formula, space group, system, method, remark, V/N [Å³/atom], measured
Li5H4F, R-3m, -, PBEsol, -, 8.0, -
ZrAl₂Mn₃, P4/mmm, -, HSE06, -, 17.0, -
Mg₂Pb₃S₃Se₂, R3̄m, -, TM, -, 23.6, -
In₅GaS₈, I4̄, P = 8 GPa, PET-OMAD-S (machine-learned potential), doubtful: it relaxed to a cell whose proportions differ from the given one's by over 8%, 17.8, -
BaAgZn₂Ga, Imm2, P = 3 GPa, LDA, -, 20.0, -
Ge₃Si₂C₃, Fmm2, -, HISS, -, 13.1, -
3R-MoS₂, -, -, r2SCAN+D3(BJ), -, 17.8, volume 17.61 Å³/atom (diffraction)
Ca4Ir3RhAg2, Cm, -, PBEsol, -, 20.8, -
Ga₆PSb₅, Pmm2, -, PET-OMat-S (machine-learned potential), -, 28.3, -
Cd₂Sn₂P₃Sb, C2, -, PBEsol, -, 27.1, -
YSn, Cmcm, -, HSE06, -, 27.4, -
Rb3RhH6, Fm-3m, -, PET-OMat-S (machine-learned potential), -, 17.0, -
Y₂ZnGeN₄, I4̄, -, AM05, -, 14.4, -
HgScAu₂Si₂, P6̄m2, ε_biax = +1.5% in the (0001) plane, HSE06, -, 18.6, -
Ti₂GeAsTe₂, P4̄m2, -, rVV10, -, 22.4, -
YAgSe2, P3m1, -, PET-OMAD-S (machine-learned potential), -, 25.3, -
BaCu, P6₃/mmc, -, HSE06, -, 37.3, -
TlSeO₃F, P2₁/m, -, PBEsol, -, 16.2, -
Ti₃Zn₆Si₂Ge, C2/m, -, PET-MAD-S 1.6 (machine-learned potential), -, 14.3, -
Ni₅Al₃, Cmmm, ε_biax = +1% in the (100) plane, PBEsol, -, 11.4, -
ZrPt₃Si₂, P6/mmm, -, PBEsol, -, 15.9, -
IrRhZnAl, F4̄3m, -, PBEsol, -, 13.2, -
chalcopyrite-type ZnSnP₂, -, uniaxial strain ∥ [110]: -3%, PET-OMat-S (machine-learned potential), -, 22.8, -
ZnGa₂O₄ spinel, -, -, MACE-MPA-0 (machine-learned potential), -, 10.8, -
TiNb2WP4, Pmm2, -, r2SCAN+SOC, -, 15.4, -
wulfenite (PbMoO₄), I4₁/a, P = 12 GPa, PBEsol, -, 13.0, PbMoO4 (I41/a) at ambient pressure: volume 14.88 Å³/atom (diffraction)
Rb₃AuCl₂, I4/mmm, -, MS1, -, 39.9, -
Mo2IrZn, P4/mmm, -, PBEsol, -, 14.4, -
ScCuSi, P63/mmc, -, r2SCAN-L, -, 15.9, -
Hf₂TiNbN, P4/mmm, -, PBEsol, -, 16.1, -
Cd₃Zn₂S₄Te, R3m, -, PET-OMat-S+D3(BJ) (machine-learned potential), -, 24.6, -
Ag₂Cu₂TiS₄, I4̄2m, -, MACE-MPA-0 (machine-learned potential), -, 20.4, -